When Al<sub>6</sub>TbTh [P-6m2] is calculated with r²SCAN, the ρ is 5.60 g/cm³, the E<sub>hull</sub> (compound itself excluded from the hull) is 2 meV per atom and the density of states at the Fermi energy is 0.16 per eV per atom.
When wolframite-type MgWO4 [P2/c] is calculated with r²SCAN, the calculated energy band gap is 3.8 eV. Measurements on it find a band gap of 4.06 eV (wolframite, direct, optical absorption).
When P<sub>4</sub>Ru<sub>6</sub>Zr [P-6m2] is calculated with PBEsol, the magnetic moment is 0.0 Bohr magnetons per atom.
We ran r2SCAN+rVV10 on BiO<sub>8</sub>P<sub>2</sub>Tl [C2/m] and found that its ρ is 6.24 g/cm³, its E<sub>hull</sub> (compound itself excluded from the hull) is 37 meV per atom and its cohesive energy (E<sub>coh</sub>) is 4.84 eV per atom.
We ran r2SCAN+rVV10 on Bi<sub>2</sub>CaMg<sub>2</sub> [P-3m1] and found that its volume per atom is 30 Å3/atom. When Bi2CaMg2 (P-3m1) is measured, the volume is 29.57 Å³/atom (173 K, diffraction).
We ran r²SCAN on BrNbS [I-4m2] and found that its volume per atom is 23 Å3/atom.
We ran r2SCAN+rVV10 on cubic perovskite Br<sub>3</sub>CsSr and found that its volume per atom is 41 Å3/atom.
We ran r²SCAN on CNTh<sub>2</sub>Tl [I-4m2] and found that its volume per atom is 23 Å3/atom.
We ran r2SCAN+rVV10 on the L21 Pd<sub>2</sub>SnY (110) surface and found that its WF is 3.5 eV.
When CoNbO<sub>6</sub>Pb<sub>2</sub> [I4mm] is calculated with r2SCAN+U, the ρ is 7.98 g/cm³ and the E<sub>hull</sub> (compound itself excluded from the hull) is 64 meV per atom.
When InNa<sub>5</sub>O<sub>4</sub> [Pmmn] is calculated with r²SCAN, the self-trapped hole (STH) binding energy is 0.54 eV and the depth of the in-gap state of the self-trapped hole is 1.46 eV.
We ran band alignment in G0W0 (on r2SCAN's bands) on the GaInTe<sub>5</sub> (100) surface [I-4] (against: TiO2) and found that its G0W0 valence band offset (hole barrier) from rutile TiO<sub>2</sub> is -1.81 eV and its minimum band offset relative to rutile TiO<sub>2</sub> (G0W0) is -1.81 eV.
We ran r²SCAN on AlN<sub>2</sub>Sc [R-3m] and found that its magnetic moment is 0.0 Bohr magnetons per atom.
When Ba<sub>3</sub>NP [P6<sub>3</sub>/mmc] is calculated with r2SCAN+rVV10, the ΔH<sub>f</sub> is -1.0 eV per atom.
When ZrO2: monoclinic ZrO2 with 1 Cl, 1 Nb and 1 O added, and 1 Zr removed, structure f77653 is calculated with PBEsol, the energy change from the start is 0.01 eV.
We ran r2SCAN+D4 on GeI<sub>2</sub> [Pmmn] and found that its magnetic moment is 0.0 Bohr magnetons per atom.